Calculated properties

Compound; Symmetry; Case; Method; Remark; Result; lab value
Cd5ZnSTe5; P3m1, no. 156; -; PET-OMat-S+D3(BJ) (machine-learned potential); -; "isotropic shear modulus μ (Hill approximation) 13.43 GPa; VRH Young's modulus 36.48 GPa; elastic constant C11 60.53 GPa; elastic constant C12 35.79 GPa; elastic constant C13 29.68 GPa; elastic constant C33 76.06 GPa"; -
CaB2Se4; I4/m, no. 87; lattice fixed to that of CaB2S4; DFT-r2SCAN; -; mh* (harmonic average over directions) 0.635 m₀; -
As4Se3 (tetraarsenic triselenide); R-3m, no. 166; -; DFT (LDA); doubtful: it relaxed to a cell whose proportions differ from the given one's by over 8%; formation energy per atom -0.1 eV per atom; -
Co-Pd compound CoPd3; P4/nmm, no. 129; -; MS0; -; magnetic moment per atom 0.7 μ_B/atom; CoPd3 (phase not stated): saturation moment per atom 0.84 μB
Ni-Ga compound NiGa2; P4/mmm, no. 123; -; DFT-HSE06; -; theoretical VBM–CBM gap 0.0 eV; -
Ga2Te5 (digallium pentatelluride); Cmc2_1, no. 36; uniaxial [100] strain of -0.8%; r²SCANh; -; theoretical minimum direct energy gap 1.484 eV; Ga2Te5 (I4/m): smallest direct gap 1.36 eV (film, optical absorption corrected for scattering)
ZrHg2Sb; I-4m2; -; DFT-r2SCAN; -; Debye temperature from elastic wave velocities 182.4 K; -
sodium silver ruthenium chloride (NaAgRuCl6); P312, no. 149; -; DFT-HSE06; -; magnetic moment per atom 0.2 μ_B/atom; -
LaH2Br; R-3m, no. 166; -; vdW-DF2; -; V/N 20 Å³/atom; -
CoAlSn; Pnma; -; DFT-PBEsol; -; V/N 16 Å³/atom; -
zirconium rhenium aluminum silicide (Zr3ReAl3Si2); P-62m, no. 189; uniaxial [0001] strain of +3%; DFT-HSE06; -; "density of states N(E) averaged over approximately EF ± 0.2 eV 0.431 states/eV per atom; energy relative to the unstrained structure 9.441 meV per atom; tension-positive uniaxial stress 6.130 GPa"; -
Ti-Au compound Ti5Au; C2/m, no. 12; -; PET-MAD-S 1.6 (machine-learned potential); doubtful: it relaxed to a cell whose proportions differ from the given one's by over 8%; "isotropic shear modulus μ (Hill approximation) 33.43 GPa; VRH Young's modulus 91.34 GPa; polycrystalline Poisson's ratio ν (Hill average) 0.366; polycrystalline longitudinal sound velocity 4.717 km s⁻¹; polycrystalline transverse sound velocity 2.167 km s⁻¹; Debye temperature from elastic wave velocities 282.9 K"; -
lead zinc selenide (Pb5ZnSe6); C2/m, no. 12; uniaxial [001] strain of +2%; SCAN+rVV10; -; theoretical minimum direct energy gap 0.888 eV; -
Hf11Ru; Immm; -3.6% biaxial strain in the (010) plane; DFT-r2SCAN; -; theoretical VBM–CBM gap 0.0 eV; -
sodium gold zirconium telluride (NaAu3ZrTe4); Ima2, no. 46; -; vdW-DF3-opt2; -; V/N 30 Å³/atom; -
alpha-tin monoxide; -; uniaxial [110] strain of +1.2%; LDA+SOC; doubtful: the gap is so narrow that the bands may be crossed or inverted; theoretical VBM–CBM gap 0.1 eV; unstrained SnO (P4/nmm): band gap 0.7 eV